First-principles data

| compound | space group | case | experiment | functional | result |
|---|---|---|---|---|---|
| As4S3O | P1 | (001)-plane biaxial strain: +3% | - | r2SCAN+D3(BJ) | lattice parameter a 5.664 Å; cell parameter along the b axis 5.686 Å; c 6.463 Å; D_calc 3.678 g/cc; mean distance to the closest neighbouring atom 2.126 Å; smallest first-neighbour distance of sulfur 2.273 Å |
| Cd2Ge2P3As | C2 | - | - | DFT-HSE06 | lattice parameter a 12.37 Å; cell parameter along the b axis 5.797 Å; c 5.836 Å; D_calc 4.821 g/cc; mean distance to the closest neighbouring atom 2.406 Å; β angle of the conventional unit cell 117.7 deg |
| Ba2IrAgC | P4/mmm | - | - | DFT-r2SCAN | lattice parameter a 5.878 Å; c 3.859 Å; D_calc 7.308 g/cc; mean distance to the closest neighbouring atom 2.651 Å |
| Mg2Zn3Se5 | R3m | - | - | DFT-r2SCAN | lattice parameter a 4.076 Å; c 50.27 Å; D_calc 4.405 g/cc; mean distance to the closest neighbouring atom 2.481 Å |
| PbF4 | I4/mmm | - | a = 4.247, c = 8.028 Å, density 6.7 g/cm³ | rev-vdW-DF2 | lattice parameter a 4.334 Å; D_calc 6.259 g/cc; mean distance to the closest neighbouring atom 2.061 Å; smallest first-neighbour distance of lead 1.991 Å; first-shell Pb bond distance (max.) 2.167 Å |
| ScAlO3 | P2_1/m | (100)-plane biaxial strain: +3% | unstrained ScAlO3 (perovskite, Pnma): density 4.28 g/cm³ | DFT-r2SCAN | lattice parameter a 5.038 Å; cell parameter along the b axis 3.333 Å; c 7.657 Å; D_calc 3.272 g/cc; mean distance to the closest neighbouring atom 1.861 Å; smallest first-neighbour distance of oxygen 1.762 Å |
| MgZr2Ga | P4/mmm | - | - | DFT-r2SCAN | lattice parameter a 4.354 Å; c 4.211 Å; D_calc 5.752 g/cc; mean distance to the closest neighbouring atom 3.028 Å |
| Ti2AlC | R3m | - | Ti2AlC (211 MAX phase, P63/mmc): density 4.1 g/cm³ | DFT-r2SCAN | lattice parameter a 3.049 Å; c 20.67 Å; D_calc 4.035 g/cc; mean distance to the closest neighbouring atom 2.297 Å |
| CsKPdCl4 | Pmmm | (001)-plane biaxial strain: -1.5% | - | DFT-r2SCAN | lattice parameter a 4.237 Å; cell parameter along the b axis 6.937 Å; c 7.793 Å; D_calc 3.046 g/cc; mean distance to the closest neighbouring atom 2.620 Å; smallest first-neighbour distance of palladium 2.319 Å |
| Y4AsBiSb2 | Cmmm | (001)-plane biaxial strain: -3.6% | - | DFT-r2SCAN | lattice parameter a 8.396 Å; cell parameter along the b axis 11.84 Å; c 4.440 Å; D_calc 6.644 g/cc; mean distance to the closest neighbouring atom 2.937 Å; smallest first-neighbour distance of bismuth 3.060 Å |
| TaWCN | P-6m2 | - | - | DFT-r2SCAN | lattice parameter a 2.932 Å; c 11.48 Å; D_calc 15.19 g/cc; mean distance to the closest neighbouring atom 2.189 Å |
| ilmenite-type ZnGeO3 | R-3 | +2.4% biaxial strain in the (0001) plane | ZnGeO3 (ilmenite type, high-pressure phase, R-3): a = 4.957, c = 13.86 Å | DFT-r2SCAN | lattice parameter a 5.085 Å; c 13.62 Å; D_calc 6.076 g/cc; mean distance to the closest neighbouring atom 1.920 Å; smallest first-neighbour distance of zinc 2.013 Å; first-shell Zn bond distance (max.) 2.013 Å |
| Hf2N2S | P-3m1 | - | - | DFT-r2SCAN | lattice parameter a 3.569 Å; c 6.400 Å; D_calc 9.809 g/cc; mean distance to the closest neighbouring atom 2.246 Å |
| AlSiP | R3m | +0.75% biaxial strain in the (11-20) plane | - | DFT-r2SCAN | lattice parameter a 3.870 Å; c 28.87 Å; D_calc 2.302 g/cc; mean distance to the closest neighbouring atom 2.345 Å; smallest first-neighbour distance of silicon 2.296 Å; first-shell Si bond distance (max.) 2.501 Å |
| K2Na2HgAs2 | R-3m | - | - | DFT-HSE06 | lattice parameter a 5.370 Å; c 28.57 Å; D_calc 3.314 g/cc; mean distance to the closest neighbouring atom 2.915 Å |
| ScZrP2 | P4/mmm | - | - | DFT-r2SCAN | lattice parameter a 3.748 Å; c 5.293 Å; D_calc 4.425 g/cc; mean distance to the closest neighbouring atom 2.647 Å |
| Pb4S2SeTe | R3m | - | - | DFT-PBEsol | lattice parameter a 4.303 Å; c 42.13 Å; D_calc 8.109 g/cc; mean distance to the closest neighbouring atom 3.014 Å |
| In2O3 | Pbcn | -0.75% uniaxial strain along [010] | In2O3 (Pbcn): a = 7.929, b = 5.482, c = 5.59 Å (powder, on the paper's own axes); unstrained In2O3 (cubic, Ia-3): density 7.117 g/cm³ | DFT-r2SCAN | lattice parameter a 7.999 Å; cell parameter along the b axis 5.475 Å; c 5.621 Å; D_calc 7.492 g/cc; mean distance to the closest neighbouring atom 2.138 Å; smallest first-neighbour distance of oxygen 2.134 Å |
| DyWO4 | Cmmm | - | - | DFT-PBEsol | lattice parameter a 6.865 Å; cell parameter along the b axis 6.954 Å; c 3.255 Å; D_calc 8.771 g/cc; mean distance to the closest neighbouring atom 1.995 Å |
| CsCl-type PdCu | - | under 16 GPa | PdCu (Pm-3m) at ambient pressure: a = 2.988 Å | DFT-r2SCAN | lattice parameter a 2.906 Å; D_calc 11.51 g/cc; mean distance to the closest neighbouring atom 2.516 Å; smallest first-neighbour distance of copper 2.516 Å; first-shell Cu bond distance (max.) 2.516 Å; ΔV/V -7.300 % |
| AlB2P3 | P3m1 | -0.75% uniaxial strain along [0001] | - | DFT-HSE06 | lattice parameter a 3.397 Å; c 8.529 Å; D_calc 2.757 g/cc; mean distance to the closest neighbouring atom 2.016 Å; smallest first-neighbour distance of aluminum 2.223 Å; first-shell Al bond distance (max.) 2.354 Å |
| Ta8AlGaGe2 | P422 | - | - | DFT-r2SCAN | lattice parameter a 6.270 Å; c 5.123 Å; D_calc 13.93 g/cc; mean distance to the closest neighbouring atom 2.638 Å; average distance between Ta and its 15 nearest neighbours 3.063 Å |
| Cd5SnS4Se2 | P-3m1 | - | - | DFT-r2SCAN | lattice parameter a 3.957 Å; c 19.33 Å; D_calc 6.125 g/cc; mean distance to the closest neighbouring atom 2.779 Å |
| Ru5Rh3 | Amm2 | - | - | DFT-r2SCAN | lattice parameter a 4.280 Å; cell parameter along the b axis 5.405 Å; c 9.380 Å; D_calc 12.46 g/cc; mean distance to the closest neighbouring atom 2.643 Å |